First-principles data

CoHO2 [No. 186]
functional: r²SCAN+rVV10
theoretical smallest direct gap: 1.83 eV

fluorite EuF2
functional: r²SCAN
remark: the magnetic order is undecided
highest magnetic moment on any atom: 6.78 μ_B
saturation magnetic polarisation J_s: 1.67 T
energy of the lowest non-ferromagnetic order relative to the ferromagnetic state: 1 meV per magnetic atom

NiO3V [No. 2]
functional: r²SCAN
V/N: 9.7 Å³ per atom

EuYbPCl [R-3m]
functional: r²SCAN
bulk modulus B: 38 GPa

F5HMn3 [No. 109]
functional: r²SCAN+U
ρ: 3.77 g/cm3
ΔE vs. competing phases: 24 meV per atom

VReBr6 [R3]
functional: r²SCAN+U+rVV10
formation energy: -0.73 eV atom⁻¹

Sb3AsO6 [R-3m]
functional: r²SCAN+D4
V/N: 17.0 Å³ per atom

CsGa25Ge23Te24 [No. 146]
functional: r²SCAN+rVV10
magnetic moment: 0.00 μB/atom

Al2MgS4 [No. 7]
functional: an optimally tuned hybrid
theoretical band gap: 5.95 eV
experiment: Al2MgS4 (Pnma): band gap = 4.33 eV (single crystal, 13 K, optical absorption)

Be2Al2O5 [C2/c]
functional: r²SCAN
formation energy: -3.07 eV atom⁻¹

Cl6Cs2CuIn [No. 139]
functional: r²SCAN+rVV10
formation energy: -1.72 eV atom⁻¹

CsNaS [No. 129]
functional: HSE
theoretical smallest direct gap: 3.57 eV
ρ: 3.42 g/cm3
ΔE vs. competing phases: -29 meV per atom

KBiO3 [R-3]
functional: GGA-PBE
V/N: 17.9 Å³ per atom

BaCl6Ra2 [No. 189]
functional: r²SCAN+rVV10
theoretical band gap: 5.09 eV

BeMg2Se3 [No. 36]
functional: r²SCAN+rVV10
magnetic moment: 0.00 μB/atom

SiBS4 [P1]
functional: r²SCAN+rVV10
ρ: 1.95 g/cm3
ΔE vs. competing phases: 54 meV per atom
cohesive energy: 4.45 eV atom⁻¹

Ba4O9Pa2 [No. 194]
functional: r²SCAN
formation energy: -3.32 eV atom⁻¹

Br5Cs2Pd [No. 123]
functional: HSEsol
theoretical smallest direct gap: 0.98 eV
ρ: 4.30 g/cm3
ΔE vs. competing phases: 4 meV per atom

PtZr [No. 8], without spin polarization
functional: r²SCAN
formation energy: -1.21 eV atom⁻¹
experiment: PtZr (Cmcm): formation enthalpy = -190 kJ/mol

AuNaO14S4 [No. 14]
functional: r²SCAN
formation energy: -1.25 eV atom⁻¹

Br6IrSnTl [No. 146]
functional: vdW-DF-cx
magnetic moment: 0.00 μB/atom

Ba5F10Mn2Te2 [No. 166]
functional: r²SCAN
highest magnetic moment on any atom: 4.25 μ_B
saturation magnetic polarisation J_s: 0.00 T
energy of the lowest non-ferromagnetic order relative to the ferromagnetic state: -268 meV per magnetic atom

As2BaO6 [No. 162]
functional: r²SCAN
formation energy: -1.91 eV atom⁻¹

MnO [No. 38]
functional: r²SCAN+U
ρ: 4.54 g/cm3
ΔE vs. competing phases: 55 meV per atom
experiment: MnO (Fm-3m): density = 5.4 g/cm³ (298 K)